Computed values

V2CN (P3m1) | PET-MAD-S 1.6 (machine-learned potential) | G_Hill: 140.9 GPa | E_Hill: 359.0 GPa | elastic stiffness constant C11: 440.8 GPa | elastic stiffness constant C12: 157.2 GPa | elastic stiffness constant C13: 191.6 GPa | elastic stiffness constant C33: 416.7 GPa
A15 V₃Ir, uniaxial strain ε = -3% along [001] | GGA-PBEsol | electronic density of states near the Fermi level (within about 0.2 eV): 0.679 states/eV per atom | energy relative to the unstrained structure: 16.50 meV per atom | σ_uniaxial (tensile > 0): -13.28 GPa
In₇NP₆ (I4̄m2, No. 119) | GFN1-xTB (tight binding) | cell volume per atom: 25.2 Å^3/atom
ordered Cd₀.₂₅Zn₀.₇₅S (Amm2, No. 38), biaxially strained by +1.6% in the (001) plane | MS1 | energy relative to the unstrained structure: 2.549 meV per atom | average in-plane stress (tensile positive): 1.127 GPa
Ca₃Ta₂O₈ (C2/m, No. 12) | GGA-PBEsol (remark: doubtful: two programs disagree under PBEsol) | cell volume per atom: 14.4 Å^3/atom
ordered In₀.₅Ga₀.₅S (R3m, No. 160), uniaxial strain ε = -0.5% along [0001] | HSE12 | calculated E_g: 2.28 eV
ordered Hg₀.₇₅Zn₀.₂₅Se₀.₅S₀.₂₅Te₀.₂₅ (Cm, No. 8) | HSE | calculated E_g: 0.43 eV
YIr₂Ga₂ (I4/mmm, No. 139) | OFR2 | electronic density of states near the Fermi level (within about 0.2 eV): 0.441 states/eV per atom
InGaNAs (R3m), -3% biaxial strain in the (0001) plane, other dimensions held | HSE | energy relative to the unstrained structure: 23.18 meV per atom | average in-plane stress (tensile positive): -6.957 GPa
Sn₃Si₄C₃ (R3m, No. 160), biaxially strained by +2% in the (0001) plane | HISS | cell volume per atom: 18.0 Å^3/atom
LuScB₂O₆ (R3̄, No. 148), uniaxial strain ε = -0.5% along [0001] | r²SCAN | min. optical phonon freq. at Γ (imag. as negative): 132.2 cm^-1
MgLi₂SiSe₄ (I4̄2m, No. 121) | r²SCAN | hole eff. mass (directional harmonic avg.): 1.234 m_0
RhPt₂Al₂ (P3̄m1, No. 164) | GGA-PBEsol | min. optical phonon freq. at Γ (imag. as negative): 114.1 cm^-1
FeAl (Imma) | r2SCAN+rVV10 | net spin moment: 1.09 μB per atom
Ni₂MnCu (C2/c, No. 15) | PET-OMat-S (machine-learned potential) (remark: not the ground state) | enthalpy of formation: 0.01 eV/atom
Na₂LiAg₃C₆ (R32, No. 155) | HSE | cell volume per atom: 20.5 Å^3/atom
Pb2Sn2SeTe3 (R3m) | MACE-MPA-0 (machine-learned potential) | incompressibility: 32 GPa
SrCa3O8 (P2) | MS2 | calculated E_g: 3.77 eV
K2Na2SeTe (P4mm) | GGA-PBEsol | calculated E_g: 1.86 eV
ordered CsCaAs₀.₅Sb₀.₅ (P4mm, No. 99) | HSE | calculated E_g: 2.17 eV
W3N (P6322) | HSE | cell volume per atom: 13.1 Å^3/atom
Zr2N2O (I4/mmm) | SevenNet-l3i5 (machine-learned potential) (remark: without LO-TO splitting) | highest optical phonon frequency at Γ: 727 cm^-1
TaN (tantalum nitride) (Pm3̄m, No. 221) | GGA-PBEsol | cell volume per atom: 12.5 Å^3/atom [measured: TaN (P6/mmm): volume 11.28 Å³/atom (diffraction)]
Cs3RbI4 (Cmmm) | GGA-PBEsol | min. optical phonon freq. at Γ (imag. as negative): 19.74 cm^-1 | average high-frequency dielectric constant: 2.874 | direction-averaged n(0): 1.695
Ta₂PdRu₅Si₄ (I4/mmm, No. 139) | GGA-PBEsol | S-wave velocity of the polycrystalline material: 2.903 km s⁻¹ | Debye temperature from elastic constants: 406.9 K
MoAl5 (R-3c) | r2SCAN+SOC (remark: doubtful: it includes the strain energy of another functional's geometry) | enthalpy of formation: -0.26 eV/atom
Sr₂Mg₄BiSb₃ (Amm2, No. 38) | Hartree-Fock | cell volume per atom: 32.8 Å^3/atom
CuSiSbS (R3m, No. 160) | r²SCAN (remark: without LO-TO splitting) | highest optical phonon frequency at Γ: 539 cm^-1
AlB2-type NbB2 (P6/mmm) | r²SCAN | room-temperature resistivity: 9.9 μΩ-cm [measured: resistivity 32 μΩ cm (hexagonal)]
RbNbS3 (Amm2) | HSE | calculated direct band gap: 1.669 eV | hole eff. mass (directional harmonic avg.): 0.570 m_0
PdAuIn₂ (P3̄m1, No. 164), biaxially strained by -1.5% in the (0001) plane | GGA-PBEsol | cell volume per atom: 20.4 Å^3/atom
Hf₂RhAu₃ (P4mm, No. 99) | HISS | electronic density of states near the Fermi level (within about 0.2 eV): 0.324 states/eV per atom